Formula & Space group & Theory & Remark & Result & observed \\
\hline
Cu$_4$KAsS$_4$ & P2$_1$ & DFT-r2SCAN & - & lattice parameter a 6.496 Å; cell length b 6.381 Å; c 9.568 Å; β 102.98 deg & - \\
Ba$_5$B$_3$O$_9$F & Pnma & AM05 & - & lattice parameter a 7.660 Å; cell length b 14.823 Å; c 10.257 Å & a = 7.608, b = 14.83, c = 10.287 Å (orthorhombic, Sr5(BO3)3F type, Pnma setting, X-ray diffraction, on the paper's own axes) \\
Sn$_3$Y$_5$ & P6$_3$/mcm & LAK & - & lattice parameter a 9.074 Å; c 6.661 Å & a = 8.902, c = 6.536 Å (precipitate in Ti alloy) \\
rock-salt YN & Fm-3m & BEEF-vdW & - & lattice parameter a 4.913 Å & a = 4.894 Å (powder) \\
Bi4Ge3O12 & I-43d & RPBE & - & lattice parameter a 10.908 Å & a = 10.527 Å (eulytite type) \\
yttrium iron garnet (YIG) & - & LAK & - & lattice parameter a 12.481 Å & a = 12.376 Å (garnet, 0 K) \\
C15 LuRh2 & Fd-3m & SCAN & - & lattice parameter a 7.374 Å & a = 7.412 Å (C15 Cu2Mg type) \\
orthorhombic lanthanum ferrite & Pnma & AM05 & - & lattice parameter a 5.394 Å; cell length b 7.635 Å; c 5.433 Å & a = 5.566, b = 7.854, c = 5.554 Å (orthorhombic perovskite, ceramic, 300 K, Pnma setting, powder XRD, on the paper's own axes) \\
CdTl$_4$I$_6$ & P4/mnc & vdW-DF-cx & - & lattice parameter a 9.040 Å; c 9.598 Å & a = 9.229, c = 9.605 Å (293 K, diffraction) \\
rutile manganese(II) fluoride & P4$_2$/mnm & r²SCAN+rVV10 & - & lattice parameter a 4.844 Å; c 3.288 Å & a = 4.873, c = 3.31 Å (rutile) \\
ZrAu2 & I4/mmm & DFT-HSE06 & - & lattice parameter a 3.567 Å; c 8.800 Å & a = 3.544, c = 8.732 Å (MoSi2 type) \\
KIO$_4$ (potassium periodate) & I4$_1$/a & PBE0 & - & lattice parameter a 5.816 Å; c 12.671 Å & a = 5.73, c = 12.604 Å (tetragonal, H0_4) \\
scacchite (manganese(II) chloride) & - & r²SCAN+D3 & D3 may have made this false & lattice parameter a 3.661 Å; c 17.465 Å & a = 3.711, c = 17.59 Å (scacchite, rhombohedral) \\
Mo & Im-3m & r²SCAN+D3 & - & lattice parameter a 3.137 Å & a = 3.15 Å \\
hexagonal titanium diboride & - & revPBE & - & lattice parameter a 3.045 Å; c 3.241 Å & a = 3.028, c = 3.228 Å \\
ErCl3 & C2/m & DFT-PBE & - & lattice parameter a 6.903 Å; cell length b 11.947 Å; c 7.196 Å; β 108.19 deg & - \\
Th$_3$N$_4$ (thorium(IV) nitride) & R$\bar{3}$m & HSEsol & - & lattice parameter a 3.841 Å; c 27.068 Å & a = 3.87, c = 27.39 Å (hexagonal) \\
La2Ti2O7 & P21 & PBE+D3 & - & lattice parameter a 7.770 Å; cell length b 5.555 Å; c 13.083 Å; β 98.58 deg & a = 7.809, b = 5.546, c = 13.014 Å (powder diffraction, on the paper's own axes) \\
In$_4$Te$_3$ (tetraindium tritelluride) & Pnnm & LAK & it relaxed far from the starting structure & lattice parameter a 13.447 Å; cell length b 17.299 Å; c 4.521 Å & a = 12.749 Å (single crystal, single-crystal X-ray diffraction, on the paper's own axes) \\
potassium blue bronze (Mo$_{10}$K$_3$O$_{30}$) & - & DFT-r2SCAN & - & lattice parameter a 18.476 Å; cell length b 7.530 Å; c 10.008 Å; β 118.65 deg & - \\
Ru$_2$CeSi$_2$ & I4/mmm & PBE0 & - & lattice parameter a 4.208 Å; c 9.789 Å & a = 4.192, c = 9.78 Å (ThCr2Si2 type) \\
Au$_3$Y & Pmmn & vdW-DF3-opt2 & - & lattice parameter a 5.007 Å; cell length b 6.141 Å; c 5.114 Å & - \\
cubic nickel oxide & - & r²SCAN0 & - & lattice parameter a 4.158 Å & a = 4.181 Å (cubic, powder, 298 K, crystallite size 13.6 nm, X-ray diffraction) \\
CsCl-type zirconium cobalt & - & DFT-PBE & - & lattice parameter a 3.195 Å & a = 3.197 Å (B2) \\
MnPb$_2$O$_4$ & P$\bar{4}$2$_1$c & HSEsol & - & lattice parameter a 12.735 Å; c 5.063 Å & a = 12.773, c = 5.142 Å (diffraction) \\
Cs$_2$Sb & Pnma & DFT-HSE06 & - & lattice parameter a 16.524 Å; cell length b 6.487 Å; c 11.177 Å & a = 15.985, b = 6.319, c = 10.995 Å (diffraction, on the paper's own axes) \\
SnCaSiO$_5$ & C2/c & BLYP & - & lattice parameter a 6.884 Å; cell length b 9.042 Å; c 7.342 Å; β 113.93 deg & a = 6.668 Å (X-ray diffraction, on the paper's own axes) \\
monoclinic copper germanium sulfide & - & MS2 & - & lattice parameter a 6.412 Å; cell length b 11.209 Å; c 6.437 Å; β 108.95 deg & a = 5.3 Å (on the paper's own axes) \\
L21 GaHfPd$_2$ & - & SCAN & - & lattice parameter a 6.337 Å & - \\
chalcopyrite cadmium silicon phosphide & - & revPBE & - & lattice parameter a 5.768 Å; c 10.623 Å & a = 5.678, c = 10.423 Å (tetragonal) \\
sanmartinite (zinc tungstate) & - & LAK & - & lattice parameter a 4.709 Å; cell length b 5.794 Å; c 4.940 Å; β 90.74 deg & a = 4.68, b = 5.712, c = 4.933 Å (wolframite, powder x-ray diffraction, on the paper's own axes) \\
BiPbO$_2$Cl & Cmcm & B3LYP & - & lattice parameter a 5.731 Å; cell length b 13.010 Å; c 5.658 Å & a = 5.627, b = 12.425, c = 5.575 Å (diffraction, on the paper's own axes) \\